hexagonal BiAlCaO [P6_3mc, no. 186] by PET-MAD-S 1.6+D3(BJ) (machine-learned potential) => average volume per atom 22.0 Å³/atom
trigonal Hg3MgSe3Te [P3m1, no. 156] by AM05 => incompressibility 47 GPa
cubic ordered InAs0.25P0.75 [Pm-3m, no. 221], [110] axis strained uniaxially by +2% by HSE => lowest q = 0 optical phonon frequency ν_opt (minus sign if imaginary) 42.18 1/cm
tetragonal Ag2Ba2SeTeBr2 [P4mm, no. 99] by HISS+SOC => average electron effective mass 0.35 m₀
cubic RhIr3 [Pm-3m, no. 221] by PET-OMat-S (machine-learned potential) => formation enthalpy -0.01 eV atom⁻¹
cubic gallium antimonate [F-43m, no. 216] by GGA-PBEsol => νH 0.398, vL (polycrystal) 6.357 km/s, aggregate shear-wave velocity VS 2.612 km/s, θD from elastic constants 301.2 K
rhombohedral ordered In0.5Ga0.5N [R3m, no. 160], (0001)-plane biaxial strain: +1% by mBJ => calculated Eg^dir 1.233 eV [expt.: In0.5Ga0.5N (alloy, wurtzite, P63mc): band gap = 1.75 eV (film, 295 K, optical absorption)]
K2Cu2SeTe [P-6m2] by PET-MAD-S 1.6 (machine-learned potential) => lowest q = 0 optical phonon frequency ν_opt (minus sign if imaginary) 46.74 1/cm
tetragonal PtCa2LaBa [P4/mmm, no. 123], constrained to the BaSrCa2Pt lattice by GGA-PBEsol => product of resistivity and electron mean free path along the c direction 22.78 10⁻¹⁶ Ω m²
orthorhombic InPdSb [Fmmm, no. 69], constrained to the AgInSb lattice by GGA-PBEsol => average nearest-neighbor distance 2.913 Å, Pd-site bond length averaged over the 10 nearest neighbours 2.936 Å
Zr3In3Al2 [P-62m], on the lattice of Ti3In3Al2 by r2SCAN+SOC => calculated band gap 0.00 eV
Nb3Ta2Mo2 [R-3m], on the lattice of Nb3W2Mo2 by r²SCAN => ρ(300 K) 13.4 μΩ cm